Calculated properties

Compound & Space group & Case & Theory & Result & expt. \\
\hline
InGaN2 & P3m1 & - & GGA-PBE & unit-cell parameter a 3.398 angstrom; c lattice constant 5.562 angstrom; crystal density 6.345 g cm⁻³; mean nearest-neighbour (NN) spacing 2.017 angstrom; d_min(N–first shell) 1.946 angstrom; largest N–ligand distance in the first coordination shell 2.198 angstrom & - \\
Au & - & - & SevenNet-l3i5 (machine-learned potential) & bulk modulus B 139 GPa & bulk modulus 167 GPa (fcc, 298 K) \\
α2-Ti3Ga & - & +0.75% uniaxial strain along [11-20] & r²SCAN+rVV10 & volume per atom 16 Å3/atom & unstrained Ti3Ga (P63/mmc): volume 16.54 Å³/atom (diffraction) \\
monoclinic manganese nickel vanadium oxide MnNiV4O12 & C2 & - & PBE+U & volume per atom 14 Å3/atom & - \\
tetragonal mercury indium telluride HgIn2Te4 & I-4 & - & PET-MAD-S 1.6 (machine-learned potential) & volume per atom 36 Å3/atom & volume 33.81 Å³/atom (diffraction) \\
tetragonal strontium ruthenium niobium oxide Sr2RuNbO6 & I4/m & -3% uniaxial strain along [110] & GGA-PBEsol & density of electronic states g(E) within roughly 0.2 eV on either side of the Fermi level 0.325 states/eV per atom; spin polarisation of the electronic states near the Fermi level -73.86 %; max. atomic spin moment m_s 0.747 Bohr magnetons; strain energy per atom 11.41 meV atom⁻¹; axial stress under uniaxial loading (tensile positive) -10.02 GPa & - \\
rhombohedral strontium aluminum zirconium oxide SrAl2ZrO6 & R32 & at 16 GPa & PET-OMAD-S (machine-learned potential) & volume per atom 9 Å3/atom & - \\
wurtzite CdTe & P63mc & - & GGA-PBEsol & unit-cell parameter a 4.569 angstrom; c lattice constant 7.494 angstrom; crystal density 5.884 g cm⁻³; mean nearest-neighbour (NN) spacing 2.801 angstrom & a = 4.57, c = 7.47 Å (wurtzite, 298 K), density 5.9 g/cm³ (wurtzite, 300 K) \\